{"formula": "Al1 N6 Sc3 Y2", "sg": "C2", "case": "Mg_Sc defect (site 2 of 3), 1 in every 12 substituted", "xc": "MS0", "calculated max. energy gap near E_F [eV]": 1.105, "calculated gap between the highest occupied and lowest unoccupied levels [eV]": 0.000}
{"formula": "Ba3 O5 Si1", "sg": "P4̄3m", "case": "Bi_Si defect, 1 in every 4 substituted", "xc": "HSE06", "calculated max. energy gap near E_F [eV]": 1.949, "calculated gap between the highest occupied and lowest unoccupied levels [eV]": 1.643, "total spin moment per cell [Bohr magnetons]": 1, "maximum local spin moment [Bohr magnetons]": 0.198}
{"formula": "rutile SnO2", "sg": "P42/mnm", "case": "P substituting for O, 6.25% P", "xc": "HSE06", "calculated max. energy gap near E_F [eV]": 1.453, "calculated gap between the highest occupied and lowest unoccupied levels [eV]": 1.453, "total spin moment per cell [Bohr magnetons]": 1, "maximum local spin moment [Bohr magnetons]": 0.529, "observed": "undoped SnO2 (P42/mnm): band gap = 3.62 eV (300 K)"}
{"formula": "Ba2 S8 Sn3", "sg": "C2/m", "case": "Se_S defect (site 2 of 3), 1 in every 16 substituted", "xc": "HSE06", "calculated max. energy gap near E_F [eV]": 1.779, "calculated gap between the highest occupied and lowest unoccupied levels [eV]": 1.779}
{"formula": "Br4 Cs2 I2 Sn1", "sg": "I4/mmm", "case": "V_Sn⁰ defect, cell size N_atoms = 36", "xc": "DD-r2SCANH", "calculated max. energy gap near E_F [eV]": 2.417, "calculated gap between the highest occupied and lowest unoccupied levels [eV]": 2.417, "observed": "Br4 Cs2 I2 Sn1 (alloy, Fm-3m): band gap = 1.63 eV (film, from diffuse reflectance spectra)"}
{"formula": "Al2 Cl8 V1", "sg": "C2/c", "case": "neutral native vanadium interstitial, cell size N_atoms = 44", "xc": "HSE06+D3(BJ)", "calculated max. energy gap near E_F [eV]": 2.681, "calculated gap between the highest occupied and lowest unoccupied levels [eV]": 2.681, "total spin moment per cell [Bohr magnetons]": 11, "maximum local spin moment [Bohr magnetons]": 2.631}
{"formula": "ordered Ga₀.₅Al₀.₅N", "sg": "R3m", "case": "S_N defect (next to 1 Al and 3 Ga), 1 in every 16 substituted", "xc": "mBEEF", "calculated max. energy gap near E_F [eV]": 1.930, "calculated gap between the highest occupied and lowest unoccupied levels [eV]": 0.000}
{"formula": "Ga2 In1 P2 Sb1", "sg": "Imm2", "case": "Ge_P defect (next to 4 Ga), 1 in every 10 substituted", "xc": "HSE06", "calculated max. energy gap near E_F [eV]": 0.540, "calculated gap between the highest occupied and lowest unoccupied levels [eV]": 0.000}
{"formula": "K1 Te1", "sg": "P6₃/mmc", "case": "I_Te defect, 1 in every 16 substituted", "xc": "HSE06", "calculated max. energy gap near E_F [eV]": 1.363, "calculated gap between the highest occupied and lowest unoccupied levels [eV]": 0.000}
{"formula": "Cd2 S3 Te1 Zn2", "sg": "R3m", "xc": "HSE06", "calculated max. energy gap near E_F [eV]": 0.516, "calculated gap between the highest occupied and lowest unoccupied levels [eV]": 0.516}
{"formula": "Al3 As1 P2", "sg": "P2₁", "case": "C_P defect (site 2 of 2), 1 in every 16 substituted", "xc": "r2SCAN+D3(BJ)-ATM", "calculated max. energy gap near E_F [eV]": 2.086, "calculated gap between the highest occupied and lowest unoccupied levels [eV]": 0.000}
{"formula": "Mg2CdZn2Se5", "sg": "P1", "xc": "rVV10", "calculated max. energy gap near E_F [eV]": 0.966, "calculated gap between the highest occupied and lowest unoccupied levels [eV]": 0.966}
{"formula": "ordered CdSe₀.₅Te₀.₅", "sg": "Cm", "case": "In_Cd defect (site 3 of 4), 1 in every 16 substituted", "xc": "TASK", "calculated max. energy gap near E_F [eV]": 1.353, "calculated gap between the highest occupied and lowest unoccupied levels [eV]": 0.000}
{"formula": "WMoS3Se", "case": "As substituting for S (site 2 of 3) in a sheet, 8.33% As", "xc": "HSE06", "calculated max. energy gap near E_F [eV]": 1.839, "calculated gap between the highest occupied and lowest unoccupied levels [eV]": 0.000}
{"formula": "3R-CuInO₂", "case": "Se_In defect, 1 in every 7 substituted", "xc": "HSE06", "calculated max. energy gap near E_F [eV]": 1.907, "calculated gap between the highest occupied and lowest unoccupied levels [eV]": 0.000}
{"formula": "scheelite-type CaMoO4", "sg": "I41/a", "xc": "LDA", "calculated max. energy gap near E_F [eV]": 3.288, "calculated gap between the highest occupied and lowest unoccupied levels [eV]": 3.288, "observed": "band gap = 4.5 eV (tetragonal scheelite, single crystal, optical absorption)"}